DFT results

## NaDyTi2O6 in Pmn21
HSE06 results
remark: 4f levels left out
theoretical direct gap E$_g$^dir: 4.14 eV

## BaLa6O4(PO4)4 in P-1
HSE06 results
net magnetic moment μ: 0.00 Bohr magnetons per atom

## BaMgAl$_4$CSe$_6$ in #216
r²SCAN results
cell volume per atom: 22.7 Å^3/atom

## BaSrAsF in #2
r²SCAN results
cell volume per atom: 28.6 Å^3/atom

## Fe$_6$O$_7$ in #5
r²SCAN+U+rVV10 results
ΔH$_f$: -1.50 eV atom⁻¹

## Co$_5$Ge (11-21) in #164
r²SCAN results
surface energy σ: 2.17 J m-2

## Ni8CrNb15O48 in P1
r²SCANh results
theoretical VBM–CBM gap: 1.99 eV

## Co3V2O8 in R-3m
r²SCAN+U results
ΔH$_f$: -1.90 eV atom⁻¹

## BiInO$_4$ in #13
r²SCAN results
density: 8.22 g cm⁻³
energy relative to the most stable decomposition products: 28 meV atom⁻¹
energy of cohesion: 3.97 eV atom⁻¹

## Ho$_2$ScOsB$_8$ in #26
r²SCAN results
B$_0$: 208 GPa

## Au$_3$GeTe$_4$ in #121
r²SCAN+rVV10 results
density: 8.20 g cm⁻³
energy relative to the most stable decomposition products: 83 meV atom⁻¹
energy of cohesion: 3.19 eV atom⁻¹
N(E$_F$): 0.43 per eV per atom

## Mo$_2$P$_3$ in #187
r²SCAN results
density: 6.07 g cm⁻³
energy relative to the most stable decomposition products: 10 meV atom⁻¹
energy of cohesion: 4.89 eV atom⁻¹
N(E$_F$): 0.18 per eV per atom

## ilmenite-type ZnTiO$_3$, ion: Mn2+
a hybrid's calculation of manganese's light (HSE06 ΔSCF on r²SCAN+U's structure, scaled to measurement) results
Mn²⁺ emission energy: 1.75 eV

## Cs$_2$AgSbBr$_6$ double perovskite
HSE06 results
theoretical direct gap E$_g$^dir: 2.66 eV
theoretical SOC-corrected band gap: 1.44 eV
experiment: band gap 1.64 eV (double perovskite, indirect)

## GeOsS in #14, elements: metals
r²SCAN+rVV10 results
minimum site-exchange energy of two unlike atoms: 5.52 eV

## TiCr$_2$ (311) in #227, NM calculation
r²SCAN results
vacuum work function: 4.09 eV

## GdLu3O6 in Ia-3
r²SCAN results
density: 9.01 g cm⁻³
energy relative to the most stable decomposition products: 10 meV atom⁻¹
energy of cohesion: 7.22 eV atom⁻¹

## Pt$_{19}$Ag$_6$Au$_5$B$_4$ in #1
r²SCAN results
remark: with spin-orbit coupling
energy relative to the most stable decomposition products: 52 meV atom⁻¹

## chalcopyrite AgAlTe$_2$
r²SCAN results
density: 5.27 g cm⁻³
energy relative to the most stable decomposition products: -49 meV atom⁻¹
energy of cohesion: 3.19 eV atom⁻¹

## Ca2MnN2 in C2/m
r²SCAN results
net magnetic moment μ: 0.00 Bohr magnetons per atom

## BaCu$_2$O$_2$ in #141
r²SCAN results
density: 5.98 g cm⁻³
energy relative to the most stable decomposition products: -4 meV atom⁻¹
energy of cohesion: 4.60 eV atom⁻¹

## SrMg$_2$F$_6$ in #162
r²SCAN results
modulus of rigidity: 34 GPa
modulus of elasticity in tension: 87 GPa

## InGa$_4$As$_5$ (102) in #4
r²SCAN+rVV10 results
ionization potential: 5.13 eV

## AlRuO4 in Cmmm
r²SCAN results
ΔH$_f$: -1.97 eV atom⁻¹

## AlTi$_3$SiN$_6$ (001) in #11
r²SCAN results
vacuum work function: 6.35 eV

## BaLaAlHfO$_6$ (210) in #216
r²SCAN results
surface energy σ: 1.40 J m-2

## Sc10V10C19 in R-3m
r²SCAN results
modulus of rigidity: 137 GPa
modulus of elasticity in tension: 332 GPa

## RbLa$_4$InTe$_4$ in #10
PBEsol results
cell volume per atom: 35.5 Å^3/atom

## LuAlO$_3$ in #11
r²SCAN results
B$_0$: 177 GPa

## YCo$_2$B$_4$ in #71
r²SCAN results
net magnetic moment μ: 0.00 Bohr magnetons per atom

## Fe$_3$Al$_{13}$ in #161
r²SCAN results
net magnetic moment μ: 0.00 Bohr magnetons per atom

## SrTh(BO$_3$)$_2$ (010) in #31, against: GaN
band alignment (HSE06, as a correction to r²SCAN) results
remark: about 2.1 eV less on a face of like energy
barrier height for electron injection from GaN (HSE06): 5.56 eV